Computed values

compound; symmetry; case; measured; method; remark; result
TaMo₂; #139; -; -; PBEsol; -; frequency of the lowest Γ-point optical mode (negative values denote imaginary frequencies) 168.0 cm-1
Sn₄Se₃S₅; #8; -; -; PBEsol+D3(BJ)-ATM; -; E_f -0.50 eV/atom
CuAl₅; #59; at 3 GPa; -; PBEsol; -; density of states within about 0.4 eV of the Fermi energy 0.387 states/eV per atom
NbZr₃O₈; #166; at 5 GPa; -; PBE; doubtful; density of states within about 0.4 eV of the Fermi energy 0.314 states/eV per atom
Cs₂CuScCl₆; #164; -; -; LDA; -; theoretical band gap 1.75 eV
hcp platinum; -; -; -; LDA; -; "Fermi-surface average of v_F 3.756 10⁵ m/s; energy relative to fcc 65.75 meV/atom"
GaAl3P2As2; Pm; -; -; GW (G0W0@PBE); -; theoretical minimum direct energy gap 2.080 eV
Ti2PtNiSi2; P21/m; -; -; AM05; doubtful: it includes the strain energy of another functional's geometry; E_f -1.02 eV/atom
vacancy-ordered double perovskite Rb2SnCl6; Fm-3m; +1.5% uniaxial strain along [110]; unstrained Rb2SnCl6 (Fm-3m): optical gap 4.42 eV (powder, diffuse reflectance); HSE06; -; theoretical minimum direct energy gap 3.841 eV
TiCrN₂; #123; +1.2% biaxial strain in the (110) plane; -; PBEsol; -; net magnetization 0.62 μ_B/atom
BaSrZrSnO₆; #129; -; -; PBEsol; doubtful; electron band mass 0.43 mₑ
MgCu2-type BaPd₂; -; +0.8% biaxial strain in the (001) plane; -; PET-MAD-S 1.6 (machine-learned potential); -; "strain energy 0.232 meV/atom; average in-plane stress (tensile positive) 0.282 GPa"
cubic BaZrO3; Pm-3m; started as Amm2; band gap 5.0 eV (perovskite, powder, optical spectroscopy); HSE06@PBE; -; theoretical band gap 5.05 eV
SrHBr (strontium hydride bromide); #129; -; -; LDA; -; "orientationally averaged electronic relative permittivity ε_r,∞ 4.122; n_avg (long-wavelength limit, mean over directions) 2.030; signed birefringence (n_ε − n_ω) 0.015"
PtNiSi; #216; at 5 GPa; -; PBE; -; "density of states within about 0.2 eV of the Fermi energy 0.613 states/eV per atom; Fermi-surface average of v_F 6.620 10⁵ m/s"
Ni₃HgO₄; #223; -; -; PBEsol; -; density of states within about 0.4 eV of the Fermi energy 0.567 states/eV per atom